Computed values

WC gives a cubic SrF2(3 1 1) slab [Fm-3m] (film thickness 10.6 Å) an electron affinity (EA) of 0.7 eV.

rVV10 predicts that a 2D slab of SnMgO2 [Aem2] (3-layer stack) has an electron affinity (EA) of 3.8 eV.

BLYP+D3 predicts that a sheet of La2GeBr2 [R-3m] (3 layers) has an electron affinity (EA) of 3.9 eV.

HSE06@PBE predicts that the (11-20) surface of h-MgO [P63/mmc] (3.5 Å film) has an electron affinity (EA) of 2.3 eV. As measured, MgO (Fm-3m) has an electron affinity of 1 eV.

GGA-PBEsol gives a chalcopyrite CdGeAs2(1 1 0) slab [I-42d] (film thickness 4.2 Å) an electron affinity (EA) of 4.4 eV.

GGA-PBEsol gives a Ga2Al3PSb4(11-20) slab [R3m] (film thickness 4.2 Å) an electron affinity (EA) of 3.8 eV.

HSE03 gives an ordered Ge0.75Si0.25(1 0 0) slab [P-4m2] (hydrogen-terminated film, 9.9 Å thick) an electron affinity (EA) of 3.2 eV.

PBE+D3(BJ) gives a 2D slab of WS2 [P6_3/mmc] (1L) an electron affinity (EA) of 3.8 eV. Experimentally, WS2 (R3m) has an electron affinity of 3.62 eV (film, 1 layer, inverse photoemission with UPS).